Computed values

[DFT-r2SCAN] NbP (I4₁md): unit cell dimension a = 3.336 Å, cell length c = 11.45 Å, density = 6.457 g/cc, average distance from each atom to its closest neighbor = 2.537 Å, minimum nearest-neighbour distance = 2.537 Å; vs observed: a = 3.34, c = 11.408 Å (β), density 6.54 g/cm³ (β, X-ray)
[DFT-PBEsol] K₅AuAs₂ (P6₃/mmc): unit cell dimension a = 5.685 Å, cell length c = 19.16 Å, density = 3.358 g/cc, average distance from each atom to its closest neighbor = 2.985 Å, average distance from As to the nearest atom = 2.483 Å; vs observed: a = 5.73, c = 19.216 Å (diffraction)